First-principles data

According to MACE-MPA-0 (machine-learned potential), B2 TiZn (Pm-3m) (started as CsCl type) has an E$_{form}$ of -0.19 eV atom⁻¹. According to PBEsol, tetragonal Pt$_8$Bi$_2$Te (P4/mmm, No. 123) has a lattice constant a of 3.969 angstrom, a lattice constant c of 12.62 angstrom, a D$_{calc}$ of 17.59 g/cc, a mean nearest-neighbour distance of 2.778 angstrom, a shortest Te–neighbor distance in the first coordination shell of 2.737 angstrom and a maximum distance from Te to its first-shell neighbors of 2.737 angstrom. According to PBE, cubic Zn$_4$TeSe$_3$ (P$\bar{4}$3m, No. 215) (at 4 GPa) has a softest optical mode frequency at q = 0 (negative if unstable) of 60.01 1/cm and a n$_e$ − n$_o$ of 0.000. At the PBE+D3(BJ) level, tetragonal Cu$_2$ZnSnO$_4$ (P4mm, No. 99) (at 4.5 GPa) (remark: doubtful: it relaxed to a cell whose proportions differ from the given one's by over 8%) shows an electronic DOS in a window of about ±0.2 eV centered on the Fermi energy of 0.312 states/eV per atom. According to PW91, orthorhombic SrSnS$_2$ (Pmm2, No. 25) has an electron band mass of 0.21 m_e. According to PBEsol, orthorhombic Mg$_3$PAs (Pmm2, No. 25) (+3% biaxial strain in the (010) plane) has a lattice constant a of 4.358 angstrom, a unit cell dimension b of 4.267 angstrom, a lattice constant c of 6.385 angstrom, a D$_{calc}$ of 2.500 g/cc, a mean nearest-neighbour distance of 2.640 angstrom and a shortest As–neighbor distance in the first coordination shell of 2.649 angstrom. According to PBEsol, tetragonal ThFe$_4$Al$_8$ (I4/mmm, No. 139) has a c$_{13}$ of 55.86 GPa, a c$_{33}$ of 303.8 GPa, a c$_{44}$ of 75.60 GPa, a maximum local spin moment of 1.376 μB, a Poisson's ratio (Hill) of 0.221 and a speed of sound (longitudinal, polycrystalline) of 6.654 km s⁻¹. In experiments on it, the ordered moment is 1 μB (powder, for Fe, 1.5 K, neutron diffraction). According to PBEsol, trigonal TiMo$_2$CN$_2$ (P$\bar{3}$m1, No. 164) has a ρ$_{0λ}$ along c of 13.77 10⁻¹⁶ Ω m².